Computed values

Compound; Space group; System; Functional; Remark; Result; experiment
monoclinic Bi2Ba2O5; P2_1/c; -; CHGNet 0.3.0 (machine-learned potential); -; volume 20.5 Å³ per atom; -
W3NbSe8; -; sheet, at the lattice parameters of NbW3S8; DFT-PBE; -; density of states within about 0.2 eV of the Fermi level 0.415 states/eV per atom; -
zinc-blende GaP; -; -; MACE-MPA-0 (machine-learned potential); -; volume 20.9 Å³ per atom; volume = 20.24 Å³/atom (diffraction)
tetragonal Ni3Co3FeMn; P-4m2; +2% (001) biaxial strain; MEAM (force field); -; "energy relative to the unstrained cell 6.493 meV/atom; mean in-plane stress, positive in tension 4.452 GPa"; -
monoclinic Al3Cu2Ag; P2/m; applied [100]–[010] shear of +1.5%; DFT (r2SCAN); -; "density of states within about 0.2 eV of the Fermi level 0.292 states/eV per atom; energy relative to the unstrained cell 0.365 meV/atom; shear stress 0.538 GPa"; -
rhombohedral Co2RhPt; R-3m; -; DFT-PBEsol; -; "density 13.61 g/cm³; mean distance to the nearest neighbour 2.583 Å; lattice constant a 2.636 Å; lattice constant c 25.29 Å; mean distance from the Pt site to its 12 nearest neighbours 2.634 Å"; -
rhombohedral In4PAsSb2; R3m; -1% (0001) biaxial strain; DFT-PBEsol; -; volume 30.2 Å³ per atom; -
monoclinic ZnMgSi2N4; P2_1; -0.75% (001) biaxial strain; DFT-PBEsol; -; calculated band gap 3.71 eV; -
trigonal Zr2S2SeTe; P3m1; -; DFT-PBE; doubtful: it includes the strain energy of another functional's geometry; formation energy -1.37 eV per atom; -
BaSb2Te4; -; sheet; vdW-DF; -; electron affinity 4.70 eV; -
Pb3SSe2; P-3m1; -; MACE-MPA-0 (machine-learned potential); without LO-TO splitting; highest zone-center phonon frequency 225 cm⁻¹; -
face-centered cubic Pt; -; -; DFT-PBE; -; "density of states within about 0.2 eV of the Fermi level 1.875 states/eV per atom; mean Fermi velocity 4.117 10⁵ m/s; shear modulus (Hill average) 53.40 GPa; Young's modulus (Hill average) 149.5 GPa; elastic constant C11 307.4 GPa; elastic constant C12 220.9 GPa"; shear modulus = 60.9 GPa (fcc, 298 K, annealed), Young's modulus = 168 GPa (293 K), C11 = 347 GPa (fcc), C12 = 254 GPa (extrapolated to 0 K)
trigonal AlCuTe2; P3m1; -2% (0001) biaxial strain; PET-OMAD-S (machine-learned potential); -; lowest optical phonon at the zone centre (negative if imaginary) 35.93 cm⁻¹; -
Si2COS; Cc; -0.8% uniaxial strain along [010]; SevenNet-l3i5+D3(BJ) (machine-learned potential); -; "energy relative to the unstrained cell 0.192 meV/atom; uniaxial stress, positive in tension -0.498 GPa"; -
10H-SiC; P3m1; +1% uniaxial strain along [0001]; GFN1-xTB (tight binding); -; calculated band gap 2.26 eV; unstrained SiC (4H, P63mc): band gap = 3.2 eV (298 K)
L10 FeNi; -; +1.5% uniaxial strain parallel to [100]; SevenNet-0 (machine-learned potential); -; "energy relative to the unstrained cell 1.369 meV/atom; uniaxial stress, positive in tension 2.512 GPa"; -
rhombohedral GaAs; R-3m; -; CHGNet 0.3.0 (machine-learned potential); -; "elastic constant C44 2.14 GPa; Poisson's ratio (Hill average) 0.427; Vickers hardness (empirical estimate) 1.107 GPa; longitudinal speed of sound in a polycrystal 3.431 km/s; transverse speed of sound in a polycrystal 1.228 km/s; elastic Debye temperature 142.6 K"; GaAs (F-43m): Poisson's ratio = 0.24, Knoop hardness = 7.35 GPa (Knoop microindentation), longitudinal speed of sound = 5.24 km/s, transverse speed of sound = 3.35 km/s (300 K), Debye temperature = 350 K
Zn2As3I; C2/c; on the lattice of Hg2As3I; HSE06@PBE; -; calculated band gap 1.30 eV; -
hexagonal MoW3S8; P-6m2; (0001) in-plane biaxial strain of -4.5%, no out-of-plane cell relaxation; PBE+D3(BJ); without LO-TO splitting; highest zone-center phonon frequency 485 cm⁻¹; -
cubic perovskite TiBaO3; -; -; rigid-ion Morse (force field); -; "shear modulus (Hill average) 87.75 GPa; Young's modulus (Hill average) 223.2 GPa; elastic constant C11 227.5 GPa; elastic constant C12 130.5 GPa; elastic constant C44 130.5 GPa"; "Young's modulus = 120 GPa (cubic, ceramic, above Tc), C11 = 214 GPa (cubic), C12 = 140 GPa (cubic), C44 = 108 GPa (cubic, single crystal, paraelectric phase); TiBaO3 (tetragonal, P4mm): shear modulus = 67 GPa (polycrystal, 293 K, isotropic average from single-crystal data)"
ZrSSe; -; sheet; rSCAN; doubtful; ionization potential 6.24 eV; -
trigonal Al2Nb3Ti3C4; P3m1; -; PET-OMAD-S (machine-learned potential); -; elastic constant C44 131.1 GPa; -
trigonal Bi2Mg2Ca; P-3m1; -; DFT (r2SCAN); -; volume 30.1 Å³ per atom; volume = 29.57 Å³/atom (173 K, diffraction)
cubic TiZrCaSrO6; F-43m; -; DFT-PBE; -; "density 4.606 g/cm³; mean distance to the nearest neighbour 2.149 Å; lattice constant a 8.058 Å"; -
cubic GaAl3P4; P-43m; -1.5% uniaxial strain parallel to [001]; DFT-PBEsol; -; "density 2.809 g/cm³; mean distance to the nearest neighbour 2.362 Å; shortest distance from Al to its first shell of neighbours 2.362 Å; longest distance from Al to its first shell of neighbours 2.363 Å; mean transverse strain 0.511 %"; -
rhombohedral Ni4GeSi3; R3; -; PET-OMat-S (machine-learned potential); -; lowest optical phonon at the zone centre (negative if imaginary) 104.8 cm⁻¹; -
cubic Sb; Pm-3m; pressure: 1.5 GPa; r2SCAN+rVV10; -; "density of states at the Fermi level 0.437 states/eV per atom; mean Fermi velocity 16.85 10⁵ m/s"; -
monoclinic Sn2ZrHfO8; P2; -; DFT (r2SCAN); -; mean electron effective mass 0.42 electron masses; -
fcc Ti; -; -; RPBE; -; "density of states within about 0.2 eV of the Fermi level 1.761 states/eV per atom; mean Fermi velocity 3.256 10⁵ m/s; shear modulus (Hill average) 37.18 GPa; Young's modulus (Hill average) 99.63 GPa; elastic constant C11 128.5 GPa; elastic constant C12 91.16 GPa"; "Ti (P63/mmc): Young's modulus = 115.7 GPa (293 K); Ti (α (hcp), P63/mmc): shear modulus = 45.6 GPa (293 K)"
orthorhombic NiFeZnO4; Imma; +1% (100) biaxial strain; DFT-PBE; -; "longest distance from Ni to its first shell of neighbours 2.112 Å; strain normal to the (100) plane -0.948 %"; -
ScInAlGaO6; R3; -0.75% biaxial strain in the (0001) plane; DFT-PBEsol; doubtful; strain normal to the (0001) plane 0.609 %; -
ZrHf2S4Se2; -; sheet; DFT (r2SCAN); -; electron affinity 5.06 eV; -